ordered In0.5Sc0.5N in P3m1, Sn_Sc defect, -1% (0001) epitaxial strain, dopant fraction 1/9 by DFT-PBEsol => lattice parameter a 3.500 Å, cell length c 5.577 Å, mean dopant–neighbour distance over the 4 closest atoms 2.092 Å, change in cell volume per atom 0.839 %
AlAs in I-4m2, Sn_As defect, +1.5% (001) epitaxial strain, dopant fraction 1/27 by DFT-PBE => lattice parameter a 4.114 Å, cell length c 5.687 Å, mean dopant–neighbour distance over the 4 closest atoms 2.629 Å, change in cell volume per atom 0.512 %
ordered NbAs0.25P0.75 in C2 by DFT-r2SCAN => lattice parameter a 4.763 Å, cell length b 11.52 Å, cell length c 4.763 Å, lattice angle β of the conventional cell 90.40 degrees
rhombohedral Sb2Te3, Br_Te defect (3-fold site), 1 out of 21 by PBE+D3(BJ) => lattice parameter a 4.305 Å, cell length c 29.74 Å, mean dopant–neighbour distance over the 3 closest atoms 3.085 Å, change in cell volume per atom 0.074 %
Bi2RuScO6 in R3, Sn_Bi defect (site 1 of 2), 1 out of 6 by DFT-PBEsol => lattice parameter a 5.656 Å, cell length c 13.81 Å, mean dopant–neighbour distance over the 6 closest atoms 2.464 Å, change in cell volume per atom 0.147 %
ordered CdS0.5Se0.5 in P3m1 by DFT-PBEsol => lattice parameter a 4.204 Å, cell length c 6.865 Å, ρ 5.308 g/cm³, mean nearest-neighbor separation 2.548 Å, shortest interatomic distance 2.520 Å
fluorite-type PtAl2 in Fm-3m, Ga substituting for Al, 1 in 16 by DFT-PBE => lattice parameter a 5.947 Å, mean dopant–neighbour distance over the 4 closest atoms 2.595 Å, change in cell volume per atom 0.107 %
NbReSi in P31m by DFT-PBEsol => lattice parameter a 6.821 Å, cell length c 3.270 Å
LaPd2Sb2 in P4/nmm by DFT-r2SCAN => lattice parameter a 4.698 Å, cell length c 10.41 Å, ρ 8.602 g/cm³, mean nearest-neighbor separation 2.805 Å, shortest interatomic distance 2.606 Å; vs measured: a = 4.568, c = 10.266 Å (polycrystal)
InAl2As3 in C222, P substituting for As (next to 3 Al and 1 In), 1 in 12 by DFT-PBEsol => lattice parameter a 5.797 Å, cell length b 17.34 Å, cell length c 5.795 Å, mean dopant–neighbour distance over the 4 closest atoms 2.441 Å, change in cell volume per atom -0.922 %
MgSiO3 in Imm2, Ge substituting for Si (site 1 of 2), 1 in 6 by DFT-PBE => lattice parameter a 2.852 Å, cell length b 10.72 Å, cell length c 5.917 Å, mean dopant–neighbour distance over the 6 closest atoms 1.900 Å, change in cell volume per atom 2.325 %
ordered InP0.5Sb0.5 in Pmm2, Te_Sb defect (site 1 of 4), dopant: Te, 12.5% by DFT-PBE => lattice parameter a 4.477 Å, cell length b 4.467 Å, cell length c 25.23 Å, mean dopant–neighbour distance over the 4 closest atoms 2.939 Å, change in cell volume per atom 0.936 %